Formula, Symmetry, Case, Functional, Mean atomic volume [A^3/atom], observed
rhombohedral MgZnHfSnO6, "R3, #146", +2.4% [0001] uniaxial strain, DFT (r2SCAN), 11.4, -
wurtzite HgTe, -, at 0.5 GPa, AM05, 34.8, HgTe (F-43m) at ambient pressure: volume 34.01 Å³/atom (diffraction)
L12 Pt3Sn, "Pm-3m, #221", -, DFT (PBEsol), 16.1, volume 16.00 Å³/atom (diffraction)
orthorhombic PdIn2, "Immm, #71", -, DFT (LDA), 18.8, -
rhombohedral PbSiP2, "R3m, #160", -, PBE+D3(BJ), 25.5, -
orthorhombic SiC, "Imm2, #44", -, Tersoff (force field), 10.7, SiC (R3m): volume 10.33 Å³/atom (diffraction)
Cs2K4Mn2O7, Pc, -, PBE+U, 21.2, -
tetragonal ScGaN2, "P4/mmm, #123", (001) plane strained biaxially by +1.5%, DFT (PBEsol), 10.7, -
tetragonal Ga3PAs2, "I-4m2, #119", -, DFT (PBE), 22.7, -
SnZrS2, R-3m, at 1 GPa, MACE-MPA-0 (machine-learned potential), 22.1, -
SrB6, Pm-3m, -, DFT (PBE), 10.6, -
cubic Hg4Se3S, "P-43m, #215", (001) plane strained biaxially by -1.2%, PBE+D3(BJ), 28.7, -
monoclinic MgCdZn2Te4, "Pm, #6", (001) plane strained biaxially by -2.25%, PET-OMAD-S+D3(BJ) (machine-learned potential), 28.9, -
η-Hf3N2, R-3m, -, DFT (r2SCAN), 13.9, -
rhombohedral InGaS3, "R3c, #161", (0001) plane strained biaxially by -1.5%, DFT (PBEsol), 19.5, -
monoclinic CuIn2Al3O8, "Cm, #8", -, DFT (LDA), 10.8, -